Simulation summary

- praseodymium bismuth titanium oxide PrBi₇Ti₆O₂₄ [P1, No. 1]: the Hubbard-I limit (on PBEsol, with multiplets scaled to measurement) f-ion valence in the Hubbard-I approximation 3, energy to transfer an electron from the valence band to the f shell (Hubbard-I) 5.2 eV
- hafnium titanium oxide Hf₇TiO₁₆ [F4̄3m, No. 216], no spin: r²SCAN0 E_form -3.77 eV atom⁻¹
- KMnPO4·H2O [Pmn21], (010) surface: r²SCAN+U E_vac − E_VBM 3.83 eV
- lead(II) titanate [Amm2, No. 38], (100) face: r²SCAN+rVV10 E_vac − E_VBM 5.71 eV [measured: PbTiO3 (P4mm): ionisation energy = 6.9 eV (valence band maximum relative to vacuum)]
- bismuth gallium sulfide BiGa₂S₄ [P4/nnc, No. 126]: r²SCANh calculated E_gap 3.39 eV
- magnesium cadmium zinc telluride Mg₈CdZn₃Te₁₂ [P1, No. 1]: r²SCAN+rVV10 elastic shear modulus 15 GPa, E-modulus 41 GPa
- Cd₂SiTe₄ [I4̄2m, No. 121], neutral point defect V_Te, Te-rich: r2SCAN meta-GGA formation enthalpy 2.01 eV
- V3SeCl7 [P63mc]: r2SCAN meta-GGA elastic shear modulus 10 GPa, E-modulus 24 GPa
- hafnium niobium boride Hf₃Nb₂B₆ [Cmmm, No. 65]: r2SCAN meta-GGA E_form -0.89 eV atom⁻¹
- calcium tin sulfide CaSn₃S₄ [Pm, No. 6]: a fit to the RPA's screening (on r²SCAN's bands) inverse screening radius 1.22 Å⁻¹
- scandium gallium oxide Sc₄Ga₂O [I4/mmm, No. 139], neutral point defect V_Ga, Ga-rich: r2SCAN meta-GGA formation enthalpy 2.90 eV
- lanthanum nickel antimonide LaNiSb [P6₃/mmc, No. 194]: vdW-DF-cx calculated E_gap 0.00 eV